## monoclinic W₃Ru₃P₂ (Pm, #6)
PBE results
electronic DOS in a window of about ±0.2 eV centered on the Fermi energy: 0.698 states/eV per atom

## trigonal ordered Ge₀.₂₅Si₀.₇₅ (P3m1, #156), under an applied pressure of 0.5 GPa
revPBE results
harmonic mean of the directional hole effective masses: 0.194 m_e

## monoclinic ordered CoW₀.₅Mo₀.₅O₄ (P2, #3)
PBE results
cell volume per atom: 11.0 Å3/atom

## orthorhombic FeNbO₄ (F222, #22)
PBE results
lattice parameter along the a axis: 5.465 Å
unit-cell parameter b: 5.466 Å
lattice parameter c: 10.08 Å
mass per unit volume: 4.691 g/cm3
average nearest-neighbor distance: 1.983 Å

## trigonal Co₃Ni₂Cu (P3̄m1, #164)
rev-vdW-DF2 results
cell volume per atom: 10.8 Å3/atom

## IrCu (P63/mmc)
SevenNet-l3i5 (machine-learned potential) results
lowest optical phonon frequency at Γ (imaginary shown as negative): 45.72 cm^-1

## 4H-Ge (P63/mmc), -1.5% biaxial strain in the (10-10) plane
GFN1-xTB (tight binding) results
remark: without LO-TO splitting
highest-frequency Γ mode without LO–TO splitting: 238 cm^-1
expt.: unstrained Ge (Fd-3m): highest zone-centre phonon = 301 cm⁻¹ (Raman spectroscopy)

## AgCuSn2 (P-3m1)
PET-OMat-S (machine-learned potential) results
compression modulus: 59 GPa

## KCoF3 (P4/mmm), -0.8% uniaxial strain along [110]
PBEsol results
remark: doubtful
electronic DOS in a window of about ±0.4 eV centered on the Fermi energy: 0.653 states/eV per atom

## Ru2NiAgAl4 (R-3m)
PW91 results
electronic DOS in a window of about ±0.2 eV centered on the Fermi energy: 0.519 states/eV per atom

## TiRuO3 (R3c)
PBE+D2 results
electron band mass: 1.40 m_e

## tetragonal Pb₂CGe (P4̄m2, #115)
PBE results
electronic DOS in a window of about ±0.2 eV centered on the Fermi energy: 0.313 states/eV per atom

## orthorhombic IrMoO₄ (Cmmm, #65), under an applied pressure of 5 GPa
LDA results
remark: not the ground state
total DOS at the Fermi energy: 0.527 states/eV per atom
largest atomic spin magnetic moment: 0.000 Bohr magnetons

## monoclinic ordered Ga₀.₇₅Al₀.₂₅As (Pm, #6), (001) in-plane biaxial strain of +2%
HSE06@PBE results
calculated minimum vertical band gap: 1.179 eV
expt.: Ga0.75Al0.25As (alloy, F-43m): band gap = 1.81 eV (film, 300 K, direct, reflectivity)

## monoclinic WMo₂VTe₈ (Pm, #6), (001) in-plane biaxial strain of +1%
PBE+D3(BJ) results
electronic DOS in a window of about ±0.4 eV centered on the Fermi energy: 0.371 states/eV per atom
strain energy: 2.429 meV/atom
average in-plane stress (tensile positive): 1.612 GPa

## AgScF4 (R-3m)
SevenNet-l3i5 (machine-learned potential) results
lowest optical phonon frequency at Γ (imaginary shown as negative): 73.68 cm^-1

## YGa2Al3N6 (P3m1)
PBE results
mass per unit volume: 4.470 g/cm3
average nearest-neighbor distance: 1.948 Å
lattice parameter along the a axis: 3.250 Å
lattice parameter c: 15.98 Å
mean Y-site bond distance (CN = 4): 2.181 Å

## monoclinic CuSbI₄ (P2/m, #10)
HSE06 results
calculated electronic band gap: 0.81 eV

## FeTaO4 (Cmm2)
LDA results
remark: not the ground state; doubtful: it includes the strain energy of another functional's geometry
relative total energy (P21/c phase taken as zero): -16.18 meV/atom

## tetragonal BaPb₂Sn₃O₉ (P4/mmm, #123), under uniaxial strain of +3% in the [110] direction
PBEsol results
lattice parameter along the a axis: 4.137 Å
lattice parameter c: 12.19 Å
mass per unit volume: 8.376 g/cm3
average nearest-neighbor distance: 2.211 Å
distance from oxygen to the closest atom in its first coordination shell: 2.019 Å
distance from O to its farthest first-shell neighbor: 2.069 Å

## ScZn3C2 (P6/mmm)
r²SCAN+rVV10 results
remark: doubtful
electronic DOS in a window of about ±0.2 eV centered on the Fermi energy: 0.394 states/eV per atom

## trigonal Hf₂N₂S (P3̄m1, #164)
WC results
harmonic mean of the directional hole effective masses: 0.409 m_e

## cubic Hg₂O (Pn3̄m, #224)
RPBE results
calculated electronic band gap: 0.00 eV

## monoclinic MgSiO₃ (C2/m, #12)
MACE-MPA-0 (machine-learned potential) results
compression modulus: 124 GPa
expt.: MgSiO3 (Ca-poor pyroxene): bulk modulus = 108 GPa (adiabatic)

## rock-salt LaN (Fm-3m)
SCAN results
cell volume per atom: 18.5 Å3/atom
expt.: volume = 18.30 Å³/atom (diffraction)

## Fe2PtNi9 (Cmmm), -0.8% uniaxial strain along [100]
PBEsol results
cell volume per atom: 10.9 Å3/atom

## Cd2STe (P3m1), +1.5% biaxial strain in the (0001) plane
MACE-MPA-0 (machine-learned potential) results
lowest optical phonon frequency at Γ (imaginary shown as negative): 35.25 cm^-1

## tetragonal PbTiO₂S (P4mm, #99), under an applied pressure of 10 GPa
r²SCAN results
remark: doubtful
electron band mass: 0.80 m_e

## CdZnTe2 (R-3m)
vdW-DF-C09 results
remark: doubtful: it includes the strain energy of another functional's geometry
enthalpy of formation: -0.17 eV per atom

## Ti2NbN3 (C2/m), +1.2% shear strain between [010] and [100]
LDA results
electronic DOS in a window of about ±0.4 eV centered on the Fermi energy: 0.419 states/eV per atom
strain energy: 0.803 meV/atom
shearing stress (τ): 2.308 GPa

## stannite-type Cu₂HgSnSe₄, under uniaxial strain of +4.5% in the [001] direction
r²SCAN results
cell volume per atom: 24.9 Å3/atom
expt.: unstrained Cu2HgSnSe4 (I-42m): volume = 24.25 Å³/atom (diffraction)

## Pt2Ge (P63/mmc)
LDA results
electronic DOS in a window of about ±0.2 eV centered on the Fermi energy: 0.554 states/eV per atom